Calculated properties

With r²SCAN+SOC, we obtain for CoRh4Ga3 (Pmmm) an orbital moments (spins along c, Co) of 0.111 μB and an orbital moments (spins along a, Co) of 0.108 μB.
With r²SCAN, we obtain for monoclinic Mg₃InGa (P2₁/m, #11) a quadrupole coupling size (Ga) of 7.36 MHz and a highest NQR line (Ga) of 3.76 MHz.
With r²SCAN, we obtain for hexagonal InNbS₂ (P6̄m2, #187) (remark: metallic, and in good metals electrons carry most of the heat) an electronic thermal conductivity by Wiedemann Franz at 300 K of 10 W/(m K), a bulk over shear modulus of 1.72, a longitudinal sound speed of 4.31 km/s, a transverse sound speed of 2.47 km/s, a mean sound speed of 2.74 km/s, a Debye temperature of 296 K and a minimum lattice thermal conductivity of 0.68 W/(m K).
Calculations on hexagonal ZrRh₆Ge₄ (P6̄m2, #187) with r²SCAN yield a shear modulus of 76.9 GPa, a Young's modulus of 206 GPa, a Poisson ratio of 0.34, a density of 10 g/cm³, a hydrostatic bulk modulus of 210 GPa and a universal anisotropy index of 0.21.
With r²SCAN shifted to the HSE06 gap, we obtain for orthorhombic LiRhGeO₄ (Imma, #74) a refractive index at long wavelengths of 2.07, an electronic permittivity of 4.28, a refractive index at 589 nm of 2.12, a birefringence at long wavelengths of 0.113, a birefringence at 589 nm of 0.134 and a Abbe number of 28.
With HSE, we obtain for monoclinic Ca₆AsP₂I₃ (C2/m, #12) a theoretical band gap of 2.3 eV.
Calculations on NZP-type CaTi₄(PO₄)₆ with r²SCAN yield an electrons per atom (filled shells, Ti 3d) of 1.9, a band centre from the valence band top (filled shells, Ti 3d) of -3.80 eV, an electrons per atom (filled shells, P 3p) of 1.0, a band centre from the valence band top (filled shells, P 3p) of -5.08 eV, an electrons per atom (filled shells, O 2p) of 5.0 and a band centre from the valence band top (filled shells, O 2p) of -2.79 eV.
In experiments on Na2MnP5O15 (P21/m), the volume is 12.99 Å³/atom (diffraction). Calculations on monoclinic Na₂MnP₅O₁₅ (P2₁/m, #11) with r²SCAN+U yield a volume of 13 Å³/atom.